r²SCAN run on Cu2ZnGeTe4 (space group I-4, no. 82) finished: volume = 27.2 Å³ per atom
HSE06 run on SnGe5 (space group P63mc, no. 186) finished: calculated gap between filled and empty levels = 0.000 eV
LDA run on Nb2MoNi (space group P4/mmm), (110) surface, 9.1 Å film (remark: doubtful: it includes the strain energy of another functional's geometry) finished: surface energy = 2.54 J/m²
MS2 run on AcHO2(100) surface (space group P21, no. 4), thickness t = 12.7 Å finished: electron affinity = 1.22 eV
WC run on CsRb3TeSSe4 (space group Cm, no. 8) (remark: doubtful: it includes the strain energy of another functional's geometry) finished: energy of mixing from Rb4TeSSe4 and Cs4TeSSe4 in the Cm structure = -0.066 meV/atom
PET-OMAD-S+D3(BJ) (machine-learned potential) run on Al5InSb6 (space group P31m, no. 157) finished: volume = 28.9 Å³ per atom
r²SCAN+SOC run on filled β-Mn-type Mo3Pd2N(001) surface, thickness t = 5.1 Å finished: calculated band gap = 0.00 eV
rev-vdW-DF2 run on Pt3PdSe8 (space group R-3m), sheet, 2 layers finished: cleavage energy = 0.35 J/m²
HSEsol run on Mn5O8 (space group R-3m, no. 166) finished: largest spin moment on one atom = 4.419 μB [experiment: Mn5O8 (C2/m): ordered moment = 2.4 μB (for Mn, 9 K, neutron powder diffraction)]
PBEsol run on NaErO2 (space group R-3m, no. 166), Ce substitutional on Er (Ce_{Er}), Ce doping level: 25% finished: lattice constant a = 3.405 Å, lattice constant c = 16.51 Å, mean distance from the doped site to its 6 nearest neighbours = 2.281 Å, change in volume per atom = 3.011 %
r²SCAN run on MgZnSi2P4 (space group I-4, no. 82), In substitutional on Mg (In_{Mg}), 1 in every 5 substituted finished: substitution energy = 1.82 eV
r²SCAN run on Ni4Pd (space group Immm, no. 71) finished: lattice constant a = 2.570 Å, lattice constant b = 3.486 Å, lattice constant c = 12.86 Å, density = 9.837 g/cm³, mean distance to the nearest neighbour = 2.445 Å, mean distance from Ni to its 12 nearest neighbours = 2.525 Å